{"formula": "TiC on 2.1 nm HfO2 and 0.5 nm SiO2, cap plane with 1 Al, oxygen plane with 3 vacant, contact plane with 4 vacant, second plane with 3 N and 1 O", "xc": "PBEsol rigid separation", "W_sep [J/m²]": 10.3}
{"formula": "Rh3TeS", "sg": "R3", "xc": "r2SCAN", "magnetization M [μB per atom]": 0.00}
{"formula": "BiZnO2Cl", "sg": "P2_1/m", "xc": "r2SCAN+rVV10", "ε_static (point-charge screening)": 12.9}
{"formula": "K2SiS3", "sg": "C2/m", "xc": "r2SCAN+rVV10", "theoretical density [g cm⁻³]": 2.11, "decomposition energy (negative if stable) [meV atom⁻¹]": -30, "cohesive energy per atom [eV atom⁻¹]": 3.96}
{"formula": "crystal of GaAs with zinc doping of 10^19.9 per cm³, thermally annealed at 400 °C following 900 °C growth at anion share 0.65 under hydrogen at 10^−1 bar", "xc": "VASP (PBEsol with hybrid band edges)", "remark": "in holes, at the solubility limit", "log10 of the doping limit in cm⁻³": 20.19}
{"formula": "Si: silicon with 2 Sn added and 3 Si removed, structure 17d378", "xc": "Our DFT code (PBEsol)", "total energy change from the initial state [eV]": -0.53}
{"formula": "Sn7MoF32", "sg": "P4/mmm", "xc": "optB86b-vdW", "cell volume per atom [Å³ per atom]": 13.4}
{"formula": "SrRh2B2", "sg": "Fddd", "xc": "r2SCAN", "cell volume per atom [Å³ per atom]": 15.1, "expt.": "volume 15.02 Å³/atom (diffraction)"}
{"formula": "ZrNF", "sg": "P2_1/c", "xc": "r2SCAN", "cell volume per atom [Å³ per atom]": 12.7}
{"formula": "Sm2PaPO4", "sg": "R-3m", "xc": "r2SCAN", "cell volume per atom [Å³ per atom]": 16.2}
{"formula": "Ag3BO3", "sg": "R32", "xc": "r2SCAN+rVV10", "ΔE_f [eV atom⁻¹]": -0.98}
{"formula": "RhGeAs (1 1 0)", "sg": "Pmn2_1", "xc": "RPBE", "DFT-RPBE H2 dissociation barrier starting from the gas-phase molecule [eV]": 0.17, "RPBE transition-state energy for H2 dissociation [eV]": 0.10, "DFT-RPBE energy of side-by-side H2 dissociation products [eV]": 0.06}
{"formula": "crystal of SnS with sodium doping of 10^18.3 per cm³, thermally annealed at 275 °C following 400 °C growth at anion share 1 under hydrogen at 10^−2.5 bar", "xc": "VASP (PBEsol)", "remark": "hydrogen from H2 or its compound with the anion, whichever gives it the lower chemical potential; in holes, at the solubility limit", "log10 of the doping limit in cm⁻³": 20.31}
{"formula": "NaAs4O6Cl", "sg": "P6/mmm", "xc": "HSE06", "computed E_g (direct) [eV]": 4.69}
{"formula": "YPtZn (2 1 0)", "sg": "Pnma", "xc": "RPBE", "ΔE_H (RPBE) [eV]": -0.23}
{"formula": "Na2SnO3 (1 3 -3)", "sg": "C2/c", "xc": "r2SCAN", "surface energy per unit area [J/m²]": 0.81}